Calculated properties

Crystal; Space group; System; Theory; Remark; Result; observed
SnCu₃; I4/mmm, no. 139; -; MS-PBEl; -; "electronic density of states near the Fermi level (within about 0.2 eV) 0.234 states/eV per atom; mean Fermi speed 10.00 10⁵ m/s"; -
SnMg₇; I4/mmm, no. 139; Bi on the Sn site (BiSn), 1/9 substitution; SevenNet-0 (machine-learned potential); -; ΔE_sub 0.15 eV; -
LaGaOS2; Pbcm; Cl substituting for O, 1 in 8; DFT (LDA); -; "calculated maximum bandgap in the neighbourhood of the Fermi energy 1.765 eV; calculated energy of the lowest unoccupied state relative to the highest occupied state 0.000 eV"; undoped LaGaOS2 (Pbcm): band gap = 3.0 eV (diffuse reflectance)
Cu2Ga4P2SeS3; C2; -; PET-OMAD-S (machine-learned potential); -; "transverse elastic wave velocity in the polycrystal 2.795 km/s; Debye temperature derived from elastic moduli 346.1 K"; -
SrCu2SnSb2; P-3m1; neutral Sb vacancy, 24-atom cell; r²SCAN+SOC; -; electronic density of states near the Fermi level (within about 0.4 eV) 0.370 states/eV per atom; -
IrCo₅V₄Ti₂; Imm2, no. 44; -; hybrid DFT (HSE06); -; net magnetic moment μ 0.84 Bohr magnetons per atom; -
BiRhS; P2₁3, no. 198; -; DFT (r2SCAN); -; formation enthalpy -0.49 eV atom⁻¹; -
BaCa3Ir; R-3m; K substituting for Ba, 1 in 7; MACE-MPA-0 (machine-learned potential); -; ΔE_sub 0.15 eV; -
Ba2CoB2O6; C2/m; (100) surface, 12.5 Å film; TASK; not the ground state; largest atomic spin magnetic moment 2.756 μ_B; -
In₅N₂PAs₂; Cm, no. 8; Sn on the As site (SnAs), 1/6 substitution; AM05; doubtful: it includes the strain energy of another functional's geometry; ΔE_sub 1.41 eV; -
BaFeTeO6; P312; (11-20) surface, 10.2 Å film; HLE16; -; net magnetic moment μ 0.44 Bohr magnetons per atom; -
Zr₂ScP; Cmcm, no. 63; Sb on the P site (SbP), 1/6 substitution; DFT (r2SCAN); -; "lattice parameter a 3.602 Å; b-axis lattice constant 10.66 Å; lattice parameter c 8.610 Å; avg. dopant–NN distance (9 neighbors) 2.922 Å; ΔV/V (per-atom volumes) 2.812 %"; -
GaCr₂C MAX phase; -; Ta on the Ga site (TaGa), 1/8 substitution; DFT-PBEsol; -; "electronic density of states near the Fermi level (within about 0.4 eV) 0.841 states/eV per atom; total spin magnetic moment of the cell 0.044 μ_B; largest atomic spin magnetic moment 0.262 μ_B"; -
(1 0 0) ordered CdS₀.₈Te₀.₂ surface; I-4m2, no. 119; d_slab = 8.5 Å; DFT-PBEsol; -; surface formation energy 0.36 J/m^2; -
Ba4Cd2AsP3; Cm; -; DFT (r2SCAN); -; conduction-band effective mass 0.54 m_0; -
LaTi2Ga4; I4/mmm; (100) surface, 6.8 Å film; PET-MAD-S 1.6 (machine-learned potential); -; surface formation energy 1.37 J/m^2; -